crystal; symmetry; case; method; volume per atom [Å^3/atom]; lab value
trigonal BaSi2; P-3m1, trigonal; (0001) biaxial strain, ε = -0.75%; PBEsol; 24.2; unstrained BaSi2 (P-3m1): volume = 25.20 Å³/atom (diffraction)
cadmium lead fluoride (CdPbF6); R-3, rhombohedral; -; LDA; 14.0; -
CaC2-type YC2; -; (001) biaxial strain, ε = -1%; rev-vdW-DF2; 13.5; unstrained YC2 (I4/mmm): volume = 13.95 Å³/atom (diffraction)
PtPdIn; C2/m; -; PET-OMat-S (machine-learned potential); 17.1; -
In2Al3P4As; R3m, rhombohedral; -; PET-OMAD-S (machine-learned potential); 22.8; -
CaB2SiO6; R-3, rhombohedral; (11-20) biaxial strain, ε = +1%; r2SCAN; 9.6; -
LaAg2 intermetallic; I4/mmm, tetragonal; -; r2SCAN; 24.0; -
LiZnNO4; I-4, tetragonal; -; PBEsol; 10.4; -
gallium aluminum phosphide (GaAl5P6); P-4m2, tetragonal; at a pressure of 3 GPa; r2SCAN; 19.8; -
PbSi3CGe3; Pmm2, orthorhombic; (100) biaxial strain, ε = +3.6%; GFN1-xTB (tight binding); 22.5; -
Be2Mg2Se3Te; R3m, rhombohedral; -; PBEsol+D3(BJ)+U; 22.0; -
gold copper tin antimonide (Au2Cu2SnSb); R3m, rhombohedral; -; r2SCAN+SOC; 20.0; -
beta-W-type Nb3In; -; at a pressure of 12 GPa; HISS; 17.3; Nb3In (Pm-3n) at ambient pressure: volume = 18.64 Å³/atom (diffraction)
manganese nickel phosphide (MnNiP4); P2/m, monoclinic; -; SevenNet-l3i5 (machine-learned potential); 13.3; -
In3P2N; P3m1, trigonal; -; PET-OMAD-S (machine-learned potential); 21.9; -
AgCuO2; Pmmm; -; LDA; 12.1; AgCuO2 (R-3m): volume = 12.39 Å³/atom (diffraction)
MgNi2Ga; P4/mmm; -; SevenNet-l3i5 (machine-learned potential); 13.1; -
InAl2BP4; R3m, rhombohedral; -; GFN1-xTB (tight binding); 20.4; -
Ba3MoO6; C2/m; -1% biaxial strain in the (010) plane; PBEsol; 16.3; -
NbVW2; Fm-3m; -; r2SCAN+SOC; 15.6; -
MnFe2 intermetallic; Cmcm, orthorhombic; (100) biaxial strain, ε = -1.2%; PBEsol; 9.8; -
Hg2GeSiAs4; I-42m, tetragonal; -; BEEF-vdW; 26.7; -
Pb4GeSn3; P-43m, cubic; -; PET-OMat-S (machine-learned potential); 38.6; -
gold cobalt telluride (AuCoTe2); P6_3/mmc, hexagonal; -; HSE06; 24.6; -